{"compound": "K1 Na2 Se3", "space_group": "Amm2, No. 38", "method": "PBE", "calculated Eg^dir [eV]": 0.930}
{"compound": "GeBi2Te4", "system": "sheet, +1% biaxial strain in its plane", "method": "vdW-DF-cx", "calculated Eg^dir [eV]": 0.547}
{"compound": "Hf1 O3 Zn1", "space_group": "R3c, No. 161", "method": "HSE06@PBE", "calculated Eg^dir [eV]": 5.399}
{"compound": "Mg3 Sb2", "space_group": "Pn-3m, No. 224", "method": "HSE06@PBE", "calculated Eg^dir [eV]": 0.955}
{"compound": "Bi1 Cl3", "system": "nanosheet, ΔL/L0 = +1.6% along the in-plane direction orthogonal to a shortest lattice vector, other dimensions clamped", "method": "HSE06", "calculated Eg^dir [eV]": 4.247}
{"compound": "La1 O3 Sc1", "space_group": "P3m1, No. 156", "measured": "La1 O3 Sc1 (Pnma): band gap = 6.0 eV (onset of optical conductivity)", "method": "HSEsol", "calculated Eg^dir [eV]": 5.354}
{"compound": "Cd1 S2 Te2 Zn3", "space_group": "Cmm2, No. 35", "system": "biaxial ε∥ = -2%, (010) plane", "method": "HSE06@PBE", "calculated Eg^dir [eV]": 1.407}
{"compound": "K2 Se5 Sn2", "space_group": "C2/c, No. 15", "method": "PBEsol", "calculated Eg^dir [eV]": 1.138}